Formula	Symmetry	System	Functional	V/N [Å^3/atom]	lab value
Ir4MnMo3	Cmmm	-	PET-OMat-S (machine-learned potential)	14.5	-
O3ScV	Pnma	+1% uniaxial deformation along [010]	DFT (r2SCAN)	10.2	-
CuNiSi2Zr	I-4m2	-	hybrid DFT (HSE06)	13.9	-
CuZnAs	P63mc	-	DFT (PBEsol)	17.6	-
3R-NbS2	R3m	-	DFT (LDA)	18.0	-
Hf3Ta3Ti2	Immm	-	SevenNet-0 (machine-learned potential)	19.4	-
plutonium monosulfide	Pm-3m	-	mBEEF	20.2	PuS (Fm-3m): volume = 21.27 Å³/atom (diffraction)
Br4Cl2K2Nb	C2/m	pressure: 1 GPa	DFT (r2SCAN)	28.6	-